formula, symmetry, case, expt., method, remark, result
Ti4PbN2, Cmcm, -, -, mTASK, -, density of electronic states g(E) within roughly 0.4 eV on either side of the Fermi level 0.452 states/eV per atom
Co3Ni3Cu2, Pmn21, +1.5% shear strain between [010] and [100], -, DFT (PBEsol), -, average nearest-neighbor distance 2.428 Å; minimum distance from Ni to its nearest neighbors 2.420 Å; longest Ni bond length in the first coordination shell 2.501 Å
HgZn2Cd2STe4, P1, -, -, DFT (PBEsol), -, average electron effective mass 0.05 m₀
rhombohedral ordered GeS0.25Se0.25Te0.5, R3m, "ordered, space group R3m, 30% unlike pairs", -, PET-MAD-S 1.6 (machine-learned potential), -, Debye characteristic temperature from elastic data 226.8 K
YTe, P63/mmc, -, YTe (Fm-3m): volume = 28.30 Å³/atom (diffraction), DFT (r2SCAN), -, V/N 29 Å³/atom
orthorhombic Fe3B, Pnma, -, -, DFT (PBEsol), -, net magnetization 1.2 Bohr magnetons per atom
trigonal Lu2Ge2O5, P-3m1, at the lattice parameters of Sc2Ge2O5, -, SG4, -, reflectivity at 589 nm 25.46 %; index of refraction at 589 nm 2.980; extinction coefficient κ (λ = 589 nm) 0.389; index of refraction at 193 nm 1.985; extinction coefficient κ (λ = 193 nm) 1.442
C5N4, R3c, +1% biaxial strain in the (11-20) plane, -, r²SCAN+D3(BJ), -, V/N 14 Å³/atom
tetragonal BaLi2O2, I4_1/amd, -, -, DFT (PBEsol), -, E_form -2.0 eV per atom
PdPbI6, R-3m, -0.75% biaxial strain in the (0001) plane, -, DFT (PBEsol), -, strain energy 0.284 meV per atom; average in-plane stress (tensile positive) -0.155 GPa
rhombohedral B7P2AsSb4, R3m, -, -, PET-MAD-S 1.6 (machine-learned potential), -, V/N 16 Å³/atom
monoclinic VSCl, C2/m, -, -, r²SCAN+rVV10, -, E_form -1.3 eV per atom
hexagonal VC, P6_3/mmc, starting from the NiAs-type structure, -, vdW-DF, -, density of electronic states g(E) within roughly 0.2 eV on either side of the Fermi level 0.791 states/eV per atom; mean magnitude of the group velocity on the Fermi surface 2.534 10⁵ m/s
monoclinic InAl5Sb6, Pm, (001)-plane biaxial strain: +0.5%, -, HSE06@PBE, -, calculated bandgap energy 1.6 eV
Cd2Sc3AlO8, R-3m, -, -, DFT (r2SCAN), -, directional harmonic mean hole mass ⟨1/mh*⟩⁻¹ 0.950 m₀
tetragonal Ca2MgAu4Ga3, P-4m2, -, -, BLYP, -, density of electronic states g(E) within roughly 0.2 eV on either side of the Fermi level 0.468 states/eV per atom
trigonal ordered Mg0.25Cd0.75S0.25Te0.75, P3m1, -, -, PET-OMat-S (machine-learned potential), -, G_VRH 13.36 GPa; Young's modulus E in the Hill approximation 35.74 GPa; C11 54.78 GPa; C12 29.29 GPa; C13 24.57 GPa; C33 62.96 GPa
tetragonal InBi, P4/nmm, -, -, hybrid DFT (HSE06), "doubtful: the k-mesh, or the interpolation on it, may be too coarse", density of electronic states g(E) within roughly 0.2 eV on either side of the Fermi level 0.113 states/eV per atom
tetragonal CdLi2SiTe4, I-42m, -, -, DFT (r2SCAN), -, Debye characteristic temperature from elastic data 177.1 K
hexagonal LaFe2Ge, P6_3/mmc, -, -, PBEsol+SOC, -, net magnetization 0.6 Bohr magnetons per atom
hexagonal UPt2Sn, P6_3/mmc, "+2.4% biaxial strain parallel to (0001), zero out-of-plane strain", -, BEEF-vdW, -, density of electronic states g(E) within roughly 0.2 eV on either side of the Fermi level 1.260 states/eV per atom; spin polarisation of the electronic states near the Fermi level 39.95 %; maximum local spin moment 2.240 Bohr magnetons
tetragonal CaCo2Sn7, I4/mmm, -, -, DFT (r2SCAN), -, density 7.461 g cm⁻³; average nearest-neighbor distance 2.770 Å; length of lattice vector a 4.459 Å; lattice constant c 22.14 Å; average distance from the Co site to its 8 nearest neighbors 2.688 Å
orthorhombic YWN3, Pmc2_1, -, -, DFT (r2SCAN), -, median photon energy hν for optical transitions 5.591 eV
HgPb3Se2Te2, Cmmm, +2.4% biaxial strain in the (010) plane, -, vdW-DF2, -, V/N 36 Å³/atom